Computed values

| compound | symmetry | system | expt. | functional | remark | result |
|---|---|---|---|---|---|---|
| alpha-GaPO4 | P3121 | -0.5% uniaxial strain along [11-20] | - | PBE | - | strain averaged over the two transverse directions 0.107 % |
| high quartz (SiO₂) | - | - | SiO2 (amorphous, glass): formation enthalpy -903.49 kJ/mol | PBEsol+D3(BJ) | doubtful: it includes the strain energy of another functional's geometry | E_form -2.86 eV per atom |
| hexagonal close-packed Re | - | - | - | PBEsol | doubtful | average Fermi velocity 5.143 10⁵ m/s |
| ZnGeSi2N4 | I-4 | - | - | PET-OMat-S (machine-learned potential) | - | volume per atom 11.5 Å^3/atom |
| HfZrSe₄ | - | freestanding sheet, +1% biaxial strain in its plane | - | PBEsol | - | calculated bandgap 0.45 eV |
| Pt₃CuAl₄ | #146 | - | - | PET-OMat-S (machine-learned potential) | - | second-order elastic constant C44 54.97 GPa; Poisson's ratio ν_H in the Hill approximation 0.342; isotropic aggregate V_P 4.768 km/s; v_t (polycrystal) 2.335 km/s; θ_D from the mean sound velocity 319.6 K |
| LaGaSe₃ | #74 | - | - | PBE+D3(BJ) | doubtful: it includes the strain energy of another functional's geometry | total energy with respect to the R3̄c structure 7.54 meV atom⁻¹ |
| Hf₂ZrNbO₈ | #115 | at 1.5 GPa | - | PET-OMat-S (machine-learned potential) | - | volume per atom 11.1 Å^3/atom |
| AuI | #138 | +3% biaxial strain in the (001) plane | - | PBE+D3(BJ) | - | E_strained − E_unstrained 3.301 meV atom⁻¹; ⟨σ_∥⟩ (tension positive) 0.509 GPa |
| In₂SeS | #10 | - | - | MACE-MPA-0+D3(BJ) (machine-learned potential) | - | configurational energy (P21/m ordering taken as zero) -0.035 meV atom⁻¹ |
| La₂FeAlO₆ | #123 | - | - | PET-OMat-S (machine-learned potential) | - | volume per atom 11.3 Å^3/atom |
| Ge | #206 | - | Ge (Fd-3m): volume 22.64 Å³/atom (298 K, diffraction) | PBEsol | - | volume per atom 20.9 Å^3/atom |
| MgZnTe₂ | #156 | - | - | LDA | - | lowest q = 0 optical phonon frequency ν_opt (minus sign if imaginary) 35.78 cm-1 |
| NiAl | P213 | - | NiAl (CsCl structure, Pm-3m): band gap 0 eV (metallic, no gap) | PBEsol | - | calculated bandgap 0.00 eV |
| Ti₃VB₄ | #6 | +3% biaxial strain in the (001) plane | - | PBE | - | largest V–ligand distance in the first coordination shell 2.326 angstrom; ε_zz (z normal to the (001) plane) -1.381 % |
| Al4PAs2Sb | Pmm2 | +2.4% uniaxial strain along [100], other dimensions held | - | rSCAN | - | calculated bandgap 1.12 eV |
| Ga₃PAs₂ | #156 | +1.5% biaxial strain in the (0001) plane | - | PBE | - | ε_zz (z normal to the (0001) plane) -0.603 % |
| rock salt LaS | - | - | - | PET-MAD-S 1.6 (machine-learned potential) | without LO-TO splitting | highest optical phonon frequency at Γ 236 cm-1 |
| MgCoTe₄ | #14 | - | - | PBEsol | - | E_form -0.33 eV per atom |
| Ba₂ZnTeO₆ | #225 | -1% biaxial strain in the (001) plane | - | PBEsol | without LO-TO splitting | highest optical phonon frequency at Γ 687 cm-1 |
| TiVC₂ | #166 | - | - | r²SCAN | - | lattice constant a 2.992 angstrom; c lattice constant 14.70 angstrom; ρ 5.370 g/cc; average nearest-neighbor distance ⟨d_NN⟩ 2.105 angstrom |
| Zr₃SiO₈ | #215 | - | - | PBEsol | - | electron effective mass m* 2.84 m₀ |
| Sr2LaRuO6 | R-3 | - | - | RPBE | not the ground state | E_form -2.41 eV per atom |
| TiPtS₂Se₂ | #10 | - | - | r²SCAN | doubtful: the gap is so narrow that the bands may be inverted | hole effective mass (harmonic mean over directions) 0.379 m₀ |